Computed values

According to r2SCAN, Fe3 Ru1 Ti4 (space group I4/mmm) has a unit-cell parameter a of 4.210 Å, a cell parameter along the c axis of 23.83 Å, a crystal density of 7.238 g cm⁻³, a mean nearest-neighbor separation of 2.569 Å, a shortest Ru–X distance (X in the first shell) of 2.591 Å and a longest center-to-vertex distance in the Ru coordination polyhedron of 2.593 Å.

According to HSE06, O4 Pb3 (space group Pbam) (pressure: 3 GPa) has a unit-cell parameter a of 6.800 Å, a b-axis lattice constant of 9.786 Å, a cell parameter along the c axis of 3.404 Å, a crystal density of 10.05 g cm⁻³, a mean nearest-neighbor separation of 2.202 Å and a shortest Pb–X distance (X in the first shell) of 2.132 Å. In the lab, O4 Pb3 (P42/mbc) at ambient pressure shows a density of 9.05 g/cm³ (powder).

At the PBEsol level, Cd4 Hg1 O5 (space group I4/m) shows a unit-cell parameter a of 7.512 Å, a cell parameter along the c axis of 4.712 Å, a crystal density of 9.121 g cm⁻³ and a mean nearest-neighbor separation of 2.330 Å.

At the HSE06 level, Cs2PdF3Br (space group Amm2) shows a unit-cell parameter a of 4.169 Å, a b-axis lattice constant of 10.71 Å, a cell parameter along the c axis of 8.582 Å, a crystal density of 4.413 g cm⁻³, a mean nearest-neighbor separation of 2.349 Å and a shortest Pd–X distance (X in the first shell) of 1.970 Å.

At the HSE06+D3 level, Br3 I1 (space group P1̄) (pressure: 2 GPa) shows a unit-cell parameter a of 5.501 Å, a b-axis lattice constant of 5.909 Å, a cell parameter along the c axis of 8.488 Å, a crystal density of 4.808 g cm⁻³, a mean nearest-neighbor separation of 2.593 Å and a shortest I–X distance (X in the first shell) of 2.503 Å.

At the HSE06+D3 level, C5H5NO (space group P41212) (at 4 GPa) shows a unit-cell parameter a of 5.334 Å, a cell parameter along the c axis of 13.07 Å, a crystal density of 1.698 g cm⁻³, a mean nearest-neighbor separation of 1.114 Å, a shortest C–X distance (X in the first shell) of 1.076 Å and a longest center-to-vertex distance in the C coordination polyhedron of 1.081 Å. Experiment gives C5H5NO (P41212) at ambient pressure a = 5.568, c = 13.514 Å (295 K, diffraction).

According to r²SCAN+D3(BJ), C₂₃H₂₅NO₄ (space group P1̄) (pressure: 2 GPa) (remark: doubtful: two programs disagree under rVV10) has a unit-cell parameter a of 9.054 Å and a b-axis lattice constant of 9.896 Å.

According to r2SCAN, Bi2 I1 In1 S4 (space group C2/m) ((001) in-plane biaxial strain of +3%) has a unit-cell parameter a of 13.10 Å, a b-axis lattice constant of 4.073 Å, a cell parameter along the c axis of 9.845 Å, a crystal density of 5.661 g cm⁻³, a mean nearest-neighbor separation of 2.715 Å and a shortest I–X distance (X in the first shell) of 3.470 Å.